First-principles data

crystal	symmetry	system	functional	volume [Å³ per atom]	lab value
Pd₅Eu	P6/mmm, #191	+0.5% biaxial strain in the (0001) plane	PET-OMat-S (machine-learned potential)	19	-
GeSnSTe	R3m, #160	-	SevenNet-l3i5 (machine-learned potential)	27	-
AlPd₂	Pnma, #62	-	DFT (r2SCAN)	14	-
C₄H₁₂F₄O₂S₂Sn₂	P-1, #2	at 1.5 GPa	r2SCAN+D3(BJ)-ATM	11	C4H12F4O2S2Sn2 (P-1) at ambient pressure: volume 11.90 Å³/atom (100 K, diffraction)
W₄S₃Se₅	Pm, #6	+0.8% biaxial strain in the (001) plane	rev-vdW-DF2	20	-
MgY2Ag	P21/m	-	DFT (r2SCAN)	26	-
Au₃PdKC₆N₆	P312, #149	-	DFT-PBEsol	18	-
Al	Im-3m	at 2.5 GPa	DFT-PBEsol	16	Al (Fm-3m) at ambient pressure: volume 16.60 Å³/atom (diffraction)